1. Ni₂₁V₂C₆ in Fm-3m, #225: PBE volume 9.5 Å³ per atom
2. Ge₃C in P3m1, #156, under 12 GPa pressure: PBEsol+D3+SOC DOS within ~0.2 eV of E_F 0.201 states/eV per atom
3. Ru₂LaGe₂ in I4/mmm, #139: PBEsol lowest zone-center optical phonon frequency (negative if imaginary) 104.8 cm⁻¹
4. HfSi3O8 in P-4m2: PBEsol (remark: doubtful) hole conductivity effective mass (directional harmonic mean) 1.733 mₑ
5. aluminum nitride in F-43m, #216, +1% equibiaxial strain in (111): GW (G₀W₀@PBE) theoretical minimum vertical band gap 5.318 eV [lab value: AlN (F-43m): smallest direct gap 5.93 eV (film, spectroscopic ellipsometry)]
6. SnGe5C2 in P3m1: vdW-DF DOS within ~0.4 eV of E_F 0.179 states/eV per atom
7. FeCo2Cu in P4/mmm, on the lattice of FeCo2Pd: LDA DOS within ~0.2 eV of E_F 0.846 states/eV per atom, mean Fermi velocity ⟨v_F⟩ 3.005 10⁵ m/s, spin polarisation near the Fermi level -54.82 %, maximum spin magnetic moment on a single atom 2.586 μB
8. rutile VO2 in P42/mnm, -2.4% biaxial strain in the (110) plane: LDA DOS within ~0.2 eV of E_F 0.570 states/eV per atom, spin polarisation near the Fermi level 50.17 %, maximum spin magnetic moment on a single atom 0.974 μB
9. NiMnSe₂ in P-3m1, #164: r²SCAN (remark: doubtful) DOS within ~0.2 eV of E_F 0.114 states/eV per atom, spin polarisation near the Fermi level 98.21 %, maximum spin magnetic moment on a single atom 3.955 μB
10. Hf2SSeTe2 in Cm, -3% biaxial strain in the (100) plane: PBE+D3(BJ) maximum distance from Hf to its first-shell neighbors 2.868 angstrom, lattice strain perpendicular to the (100) planes 1.327 %
11. CoFe₃B₄ in Pm, #6: SevenNet-l3i5 (machine-learned potential) lowest zone-center optical phonon frequency (negative if imaginary) 163.9 cm⁻¹
12. gallium telluride, isolated sheet, +2.4% equibiaxial in-plane strain: LDA hole conductivity effective mass (directional harmonic mean) 1.356 mₑ, energy difference ΔE with respect to the unstrained lattice 9.937 meV atom⁻¹, mean in-plane stress (σ_xx + σ_yy)/2 (negative in compression) 1.778 N/m
13. layered alpha-lithium aluminate: GW (G₀W₀@PBEsol) theoretical band gap 9.29 eV
14. BiSnCuIn in P3m1, #156: rev-vdW-DF2 volume 26.4 Å³ per atom
15. Sn₂NaAs₂ in R-3m, #166, +2.4% strain applied along the [1-100] axis: PET-OMAD-S (machine-learned potential) energy difference ΔE with respect to the unstrained lattice 2.591 meV atom⁻¹, uniaxial stress (tension positive) 1.315 GPa
16. IrMn in P4/mmm, -1.5% uniaxial strain along [110]: LDA length of lattice vector a 2.595 angstrom, c-axis length 3.600 angstrom, ρ_calc 16.93 g/cm3, average nearest-neighbor distance ⟨d_NN⟩ 2.557 angstrom, shortest Mn–X distance (X in the first shell) 2.557 angstrom, maximum distance from Mn to its first-shell neighbors 2.595 angstrom [lab value: unstrained IrMn (P4/mmm): a = 2.726, c = 3.643 Å (diffraction)]
17. cinnabar-type mercury selenide in P3₂21, #154, +0.75% equibiaxial strain in (0001): PET-MAD-S 1.6+D3(BJ) (machine-learned potential) (remark: without LO-TO splitting) highest Γ-point phonon frequency 227 cm⁻¹ [lab value: unstrained HgSe (F-43m): highest zone-centre phonon 133 cm⁻¹ (90 K, Raman scattering)]
18. hafnium disulfide, isolated sheet, in the TiS₂ lattice: r²SCAN ionization potential (IP) 6.07 eV
19. ZrWSi₂ in Pmc2₁, #26: LAK theoretical band gap 0.00 eV
20. AgNb in Pmma, #51: PBE+rVV10L DOS within ~0.2 eV of E_F 0.630 states/eV per atom, mean Fermi velocity ⟨v_F⟩ 4.497 10⁵ m/s
21. TiTaNi4 in F-43m: EAM (force field) B_0 165 GPa
22. Nb₅TaN₆ in Pmm2, #25, +1% strain applied along the [100] axis: PBE length of lattice vector a 2.983 angstrom, unit-cell parameter b 8.632 angstrom, c-axis length 5.098 angstrom, ρ_calc 9.229 g/cm3, average nearest-neighbor distance ⟨d_NN⟩ 2.227 angstrom, shortest Ta–X distance (X in the first shell) 2.219 angstrom
23. L12 MnNi₃ in Pm-3m, #221: PBE net magnetization 1.13 Bohr magnetons per atom [lab value: saturation moment per atom 1.015 μB (ordered, annealed 3 weeks at 470 C, extrapolated to infinite field and 0 K, specific magnetization)]
24. ScNbC2 in R-3m, -0.5% biaxial strain in the (0001) plane: PBEsol DOS within ~0.2 eV of E_F 0.160 states/eV per atom, mean Fermi velocity ⟨v_F⟩ 5.402 10⁵ m/s, energy difference ΔE with respect to the unstrained lattice 0.935 meV atom⁻¹, mean biaxial stress (tension positive) -2.588 GPa
25. CuZnAlAs2 in Pmmm: PBE volume 20.1 Å³ per atom
26. YSc4InN6 in Cm, +1% biaxial strain in the (100) plane: PET-OMAD-S (machine-learned potential) energy difference ΔE with respect to the unstrained lattice 2.619 meV atom⁻¹, mean biaxial stress (tension positive) 3.479 GPa
27. ZrSiN₂ in P4/mmm, #123: PBEsol heat of formation -0.69 eV/atom
28. zirconium germanate in P2₁, #4: PBEsol (remark: doubtful: it includes the strain energy of another functional's geometry) heat of formation -2.55 eV/atom
29. ZrVC2 in P4/mmm: RPBE DOS within ~0.2 eV of E_F 0.507 states/eV per atom, mean Fermi velocity ⟨v_F⟩ 3.828 10⁵ m/s
30. Pb₂HfBa₃O₉ in Amm2, #38, in the Ba₃HfTi₂O₉ lattice: PBE theoretical minimum vertical band gap 1.221 eV
31. Ge₂ZrTiO₆ in P4/mmm, #123, under 8 GPa pressure: SevenNet-0 (machine-learned potential) volume 12.5 Å³ per atom
32. FeCrO₃ in R32, #155, +0.75% equibiaxial strain in (11-20): PBE maximum spin magnetic moment on a single atom 3.470 μB, energy difference ΔE with respect to the unstrained lattice 0.999 meV atom⁻¹, mean biaxial stress (tension positive) 2.300 GPa